Simulation summary

MACE-MPA-0 (machine-learned potential) gives BaSrZr2O6 (space group Fm-3m) a lowest optical phonon at the zone centre (negative if imaginary) of -139.8 cm⁻¹.

HSE06@PBE predicts that ordered Mg0.5Hg0.5Se (space group R3m) (-2% (10-10) biaxial strain) has a calculated smallest direct gap of 1.078 eV.

PET-MAD-S 1.6+D3(BJ) (machine-learned potential) predicts that Pb2HfTiO6 (space group Fm-3m) (-0.75% biaxial strain in the (001) plane) has an energy relative to the unstrained cell of 1.700 meV/atom and a mean in-plane stress, positive in tension of -2.821 GPa.

rSCAN gives HfN4TiZr2 (space group Pmm2) a density of states within about 0.2 eV of the Fermi level of 0.350 states/eV per atom.

PBEsol gives LiCuIn2Se4 (space group I-4) (-1% biaxial strain in the (001) plane) a hole mass (harmonic mean over directions) of 0.200 m_e, an energy relative to the unstrained cell of 0.919 meV/atom and a mean in-plane stress, positive in tension of -0.510 GPa.

PBEsol0 gives AuO4Re (space group I4_1/a) a calculated smallest direct gap of 3.673 eV.

PBEsol gives an atomically thin sheet of MoS3Se3W2 (remark: doubtful) an electron affinity of 3.60 eV.

LDA predicts that BrMn2Sb (space group R3m) has a density of states within about 0.2 eV of the Fermi level of 0.497 states/eV per atom, a mean Fermi velocity of 2.657 10⁵ m/s and a largest spin moment on one atom of 3.399 μB.

MACE-MPA-0 (machine-learned potential) predicts that NbO6Sr2Zr (space group P4/mmm) has a bulk modulus of 159 GPa.

PBE gives ScTaO4 (space group P-4m2) (on the lattice of YTaO4) (remark: doubtful) a hole mass (harmonic mean over directions) of 1.781 m_e.

Measurements on PdSe (P42/mbc) find a volume of 19.50 Å³/atom (153 K, diffraction). SevenNet-l3i5 (machine-learned potential) predicts that PdSe (palladium(II) selenide) (space group P4_2/m) has a volume of 20.6 Å³ per atom.

PBEsol gives ordered Mg0.75Hg0.25F2 (space group C2/m) (remark: without LO-TO splitting) a highest zone-center phonon of 494 cm⁻¹.